DFT results

When Li2 Mg1 Se4 Ti1 (space group P2/m) is calculated with SCAN0, the calculated direct band gap is 1.631 eV.
We ran PBEsol+DMFT on LaNi2As2 (space group I4/mmm) and found that its largest paramagnetic-state d-shell local moment at long times is 0.050 μB, its largest unscreened (instantaneous) d-shell local moment is 0.976 μB and its quasiparticle mass enhancement 1/Z is 1.192.
When Al1 Rh1 Ta1 (space group Imma) (on the lattice of TaCuAl) is calculated with DFT (r2SCAN), the lowest optical phonon frequency at Γ (imaginary shown as negative) is -54.10 cm-1.
When Ag1 Cu2 Ni1 (space group P2/m) is calculated with DFT (r2SCAN), the mean density of states in a window of roughly ±0.2 eV centred on EF is 0.508 states/eV per atom, the average vF is 5.025 10⁵ m/s, the unscreened plasma energy averaged over polarisation directions is 5.873 eV and the orientation-averaged ρλ product is 8.964 10⁻¹⁶ Ω m².
When H1 P1 Rb1 Sc1 (space group P63mc) is calculated with DFT (r2SCAN), the cell volume per atom is 26.1 Å³/atom.
When ordered In0.5Ga0.5Te (space group P3m1) (-2.4% biaxial strain in the (0001) plane) is calculated with rVV10 (remark: without LO-TO splitting), the highest phonon wavenumber at q = 0 (without LO–TO splitting) is 236 cm-1.
We ran HSEsol on Pt2 Sc1 Zn3 (space group P6/mmm) and found that its calculated bandgap energy is 0.00 eV.
In the lab, WS2 (P63/mmc) at ambient pressure shows a smallest direct gap of 1.97 eV (spectroscopic ellipsometry). We ran HSE06+D3(BJ) on 2H-WS2 (space group P63/mmc) (at 2 GPa) and found that its calculated direct band gap is 2.288 eV.
We ran DFT (r2SCAN) on Cr1 Nb4 V1 (space group Amm2) and found that its calculated bandgap energy is 0.00 eV.
When Hf2 Nb3 Pd3 Ti3 Zr1 (space group Cmm2) is calculated with PET-OMat-S (machine-learned potential), the E_form is -0.34 eV per atom.
When ordered W0.8Mo0.2C (space group P-6m2) is calculated with r2SCAN-L, the cell volume per atom is 10.5 Å³/atom.
We ran DFT (r2SCAN) on Co1 O2 Pt1 (space group R-3m) (at 5 GPa) and found that its mean density of states in a window of roughly ±0.2 eV centred on EF is 0.126 states/eV per atom.
When Ga1 Y3 Zn2 (space group P4/mmm) is calculated with PET-OMat-S (machine-learned potential), the elastic stiffness c44 is 47.16 GPa, the isotropic Poisson ratio (VRH) is 0.275, the polycrystalline longitudinal sound velocity is 4.191 km s⁻¹, the isotropic aggregate VS is 2.334 km s⁻¹ and the θD from elastic constants is 272.4 K.
We ran DFT (PBEsol) on Ba1 I1 O6 Rh1 (space group P312) (+6.75% shear strain between [11-20] and [0001]) and found that its calculated bandgap energy is 1.30 eV.
When YNiAs (space group P63/mmc) is calculated with DFT (r2SCAN) (remark: without LO-TO splitting), the highest phonon wavenumber at q = 0 (without LO–TO splitting) is 273 cm-1.
We ran hybrid DFT (HSE06) on Cu2 Hg1 S2 Se1 Sn1 Te1 (space group Cm) (remark: doubtful) and found that its calculated bandgap energy is 0.50 eV.